compound	symmetry	case	functional	remark	result	measured
NbVCo	Amm2	-	r2SCAN	-	enthalpy of formation -0.1 eV atom⁻¹	-
Bi2WO6	Aea2	-	r2SCAN	no self-trapped carrier was found	stabilization energy due to electron self-trapping 0.00 eV	-
MgInBr3(001) surface	Pnma	-	r2SCAN	-	χ (semilocal DFT) 3.57 eV; depth of the valence band maximum below the vacuum level in semilocal DFT 5.85 eV	-
HfTaCN(110) surface	P4/mmm	slab: large	RPBE	-	energy of adsorption of CO (GGA-RPBE) -0.622 eV	-
KCd11(CN2)12	C2/m	-	B3LYP	-	net magnetization 0.0 μ_B/atom	-
ordered Hg0.2Cd0.8Se	P3m1	-	the study of doping limits (r2SCAN+rVV10, against HSE06's band edges)	-	n-type Fermi-level pinning position below the conduction band edge -0.50 eV; p-type pinning energy relative to the VBM -0.11 eV	-
LaTiTaO6	Pna2_1	-	r2SCAN	-	enthalpy of formation -3.5 eV atom⁻¹	-
YPdGa	Pnma	neutral vacant gallium site (Va_Ga), Ga-rich growth conditions	r2SCAN	-	formation enthalpy 2.1 eV	-
HfTiC	C2/m	dilute Bi solute	r2SCAN	-	enthalpy of solution of Bi 3.76 eV; dissolution energy of bismuth at saturation 4.51 eV; lattice volume change per dissolved bismuth atom 8.2 Å3	-
Bi4MgTe7	P-3m1	-	evGW0 from r2SCAN	-	lowest direct quasiparticle bandgap at the evGW₀ level 0.90 eV	-
Li5Sn2Bi	P-3m1	-	r2SCAN+rVV10	-	shear modulus G 13 GPa; E 35 GPa	-
Co2AuTe4(101) surface	C2/m	treated as non-magnetic	r2SCAN+rVV10	-	work function φ 4.8 eV	-
Ti3Cu4	I4/mmm	-	r2SCAN	the magnetic order is undecided	site magnetic moment (max.) 0.38 μ_B; μ_0M_s 0.00 T; abs(P(EF)) 0.00 %; min(E_non-FM) − EFM -2 meV per magnetic atom	ordered moment = 0.17 μB (single crystal, for Ti, 5 K, single-crystal neutron diffraction)
NH4NO3 phase II	-	-	HSE06	-	calculated minimum direct band gap 5.62 eV	-
Ti3NbPb2C2	P3m1	-	r2SCAN+rVV10	-	shear modulus G 73 GPa; E 185 GPa	-
ordered Hg0.25Zn0.75O	Pmn2_1	-	HSE06	-	calculated minimum direct band gap 1.23 eV	-
Y2Ge2O7(12-1) surface	P2_1/m	-	r2SCAN	-	E_surf 1.0 J m⁻²	-
LiCu2S2	P-3m1	(20-21) surface	r2SCAN	-	work function φ 5.0 eV	-
Y16Al15RhO48	P-1	(10-1) surface	r2SCAN	-	E_surf 1.7 J m⁻²	-
Cs16KCu15Se16	C2/m	-	HSEsol	-	calculated electronic band gap 2.5 eV	-
Nb2AlB6(11-22) surface	P6/mmm	-	r2SCAN	-	E_surf 2.0 J m⁻²	-
Cu2HgSiTeS3	Cm	-	HSE06 with spin-orbit coupling where it matters, averaged at 300 K, over all directions	-	⟨mh*⟩ (HSE06) 0.78 m₀	-
rock salt SrTe	-	-	the study of doping limits (r2SCAN+rVV10, against HSE06's band edges)	-	n-type Fermi-level pinning position below the conduction band edge -1.40 eV; p-type pinning energy relative to the VBM -0.54 eV; lower of the n-type and p-type doping limits -1.40 eV	-
MnCo5Ga4	P4/mmm	-	r2SCAN	-	incompressibility 177 GPa	-
NaCu4Cd8	I4/mmm	-	r2SCAN+rVV10	-	enthalpy of formation 0.0 eV atom⁻¹	-
CaNb15C8	Cm	-	r2SCAN	-	calculated electronic band gap 0.0 eV	-
Ti48AlC8O16	P31m	treated as non-magnetic	r2SCAN	-	enthalpy of formation -1.5 eV atom⁻¹	-
TlZrTe2	P-3m1	(0001) surface	r2SCAN	-	r2SCAN E_ads(H2O, molecular) -0.34 eV	-
ordered Mg0.5Cd0.5Se	P-4m2	-	r2SCAN	-	r2SCAN-calculated ε_inf 5.18	-
zircon-type ScPO4	I4_1/amd	iron interstitial (Fe_i)	r2SCAN, against HSE06's band edges	-	EC − ED 1.48 eV; EA − EV 5.23 eV; ionisation energy of the defect's deepest level with respect to the closer band edge 3.21 eV	-
Bi16Mg7InO48	Fmmm	-	r2SCANh	-	net magnetization 0.0 μ_B/atom	-
CaCrO4	I41/amd	-	HSE06, of the electrons alone, at long wavelengths	-	optical birefringence 0.099; refraction index 1.788	-